formula & symmetry & experiment & theory & bulk modulus [GPa] \\
\hline
HgTe & No. 216 & bulk modulus = 47.59 GPa & HSE & 40 \\
YAl2 & Fd-3m & bulk modulus = 80 GPa & r²SCAN & 86 \\
hübnerite (MnO$_4$W) & - & bulk modulus = 131 GPa (single crystal, high-pressure single-crystal diffraction of Macavei and Schulz) & revPBE & 103 \\
zircon-type LuO$_4$P & - & bulk modulus = 169.3 GPa (Hill average of elastic constants measured by Brillouin scattering) & optB88-vdW & 156 \\
HoVO4 & I41/amd & bulk modulus = 143 GPa (powder, high-pressure X-ray diffraction in argon) & SCAN & 149 \\
B$_6$Nd & No. 221 & bulk modulus = 205 GPa (single crystal, 200 K, ultrasonic) & r²SCAN+rVV10 & 184 \\
PdH & Fm-3m & bulk modulus = 130 GPa (298 K, DAC XRD compression) & optB88-vdW & 174 \\
B$_4$C & No. 8 & B4C (R-3m): bulk modulus = 253.7 GPa (298 K) & GGA-PBE & 238 \\
GaSb-I & - & bulk modulus = 56 GPa (polycrystal, 298 K) & B3LYP & 44 \\
Y-124 (Ba$_2$Cu$_4$O$_8$Y) & - & bulk modulus = 120 GPa (adiabatic) & LDA, Reuss's bound, as under hydrostatic pressure & 131 \\
L12 AuCu$_3$ & No. 221 & bulk modulus = 152 GPa & SCAN & 165 \\
NaO$_3$Os & No. 62 & bulk modulus = 152 GPa (orthorhombic perovskite, synchrotron XRD compression to 41 GPa) & HSE06+D3 & 178 \\
infinite-layer LaNiO$_2$ & - & - & optB88-vdW & 152 \\
LiN$_3$ & No. 12 & bulk modulus = 19.1 GPa (equation of state) & optB88-vdW, Reuss's bound, as under hydrostatic pressure & 35 \\
Al$_3$H$_6$KO$_{14}$S$_2$ & No. 166 & - & LAK, Reuss's bound, as under hydrostatic pressure & 64 \\
perovskite F$_3$MgNa & No. 62 & bulk modulus = 75.6 GPa (single crystal, Brillouin scattering) & HSE & 74 \\
B$_6$Ce & No. 221 & bulk modulus = 166 GPa (simple cubic hexaboride, 300 K, x-ray diffraction under pressure) & rVV10 & 175 \\
KCN & Pmmn & KCN (NaCl type, Fm-3m): bulk modulus = 14.3 GPa & SCAN & 18 \\
B$_2$CNi$_2$Y & No. 139 & bulk modulus = 200 GPa (298 K, compression under pressure) & rVV10 & 177 \\
mcconnellite (CrCuO$_2$) & - & bulk modulus = 156 GPa (delafossite, powder, 298 K, 3rd-order Birch-Murnaghan fit, high-pressure XRD) & PBEsol, Reuss's bound at 300 K, on the crystal relaxed again in that & 136 \\
rock salt CNb & No. 225 & bulk modulus = 296 GPa & rVV10 & 287 \\
antifluorite BBe$_2$ & - & bulk modulus = 124 GPa (298 K, adiabatic) & SCAN & 150 \\
α-SeSn & No. 62 & bulk modulus = 39.8 GPa (GeS-type orthorhombic (Phase I), powder, 300 K, EOS fit to synchrotron XRD P-V data) & r²SCAN+rVV10, Reuss's bound, as under hydrostatic pressure & 29 \\
Bi$_2$Ge$_3$O$_9$ & No. 176 & - & RPBE & 21 \\